Compound & Symmetry & System & Functional & Remark & Result & experiment \\
\hline
tetragonal SiS2 & I-42d & - & GGA-PBEsol & without LO-TO splitting & highest zone-center phonon 540 cm-1 & SiS2 (bulk chain structure of edge-sharing tetrahedra, Ibam): highest zone-centre phonon 630 cm⁻¹ (Raman) \\
Cs₂CdZnO₃ & #7 & (100) in-plane biaxial strain of +1% & GGA-PBEsol & - & hole mass (harmonic mean over directions) 1.722 m_e; energy relative to the unstrained cell 0.964 meV/atom; mean in-plane stress, positive in tension 1.045 GPa & - \\
SrFe2B2O6 & I4/mcm & - & r²SCAN & - & largest spin moment on one atom 3.660 μB & - \\
Al₂NP & #156 & +2.4% axial strain in the [1-100] direction & GGA-PBE & - & lattice constant a 3.545 Å; lattice constant c 5.767 Å; density 2.660 g/cm³; mean distance to the nearest neighbour 2.037 Å; shortest distance from P to its first shell of neighbours 2.266 Å; longest distance from P to its first shell of neighbours 2.374 Å & - \\
YTaO₄ & #115 & 16 GPa & DFT-LDA & - & calculated smallest direct gap 2.739 eV & YTaO4 (C2/c) at ambient pressure: band gap 5.0 eV (transmittance) \\
MgCdSn₂O₆ & #8 & -1% axial strain in the [100] direction & GGA-PBE & - & lattice constant a 11.70 Å; lattice constant b 3.272 Å; lattice constant c 7.439 Å; density 5.732 g/cm³; mean distance to the nearest neighbour 2.053 Å; shortest distance from O to its first shell of neighbours 1.996 Å & - \\
Mg₆TeSO₁₂ & #148 & - & SevenNet-l3i5 (machine-learned potential) & - & shear modulus (Hill average) 64.71 GPa; Young's modulus (Hill average) 167.9 GPa; elastic constant C11 240.2 GPa; elastic constant C12 106.1 GPa; elastic constant C13 84.80 GPa; elastic constant C33 216.5 GPa & - \\
CaMgSnO4 & I4mm & - & mBJ & - & electron effective mass 0.42 m_e & - \\
rhombohedral ScCuO₂ & - & - & r2SCAN+D3(BJ) & - & lowest optical phonon at the zone centre (negative if imaginary) 137.6 cm⁻¹; mean electronic relative permittivity 5.537; long-wavelength refractive index (mean over directions) 2.353; birefringence (extraordinary less ordinary index) -0.193 & - \\
AuSbSSe & #38 & 1 GPa & GGA-PBEsol & - & density of states within about 0.2 eV of the Fermi level 0.239 states/eV per atom; mean Fermi velocity 8.122 10⁵ m/s & - \\
CoCuAl₃ & #156 & (11-20) in-plane biaxial strain of -2% & GGA-PBEsol & - & calculated band gap 0.00 eV & - \\
La₂Ag₄SnGa & #166 & - & GGA-PBE & - & formation energy -0.35 eV/atom & - \\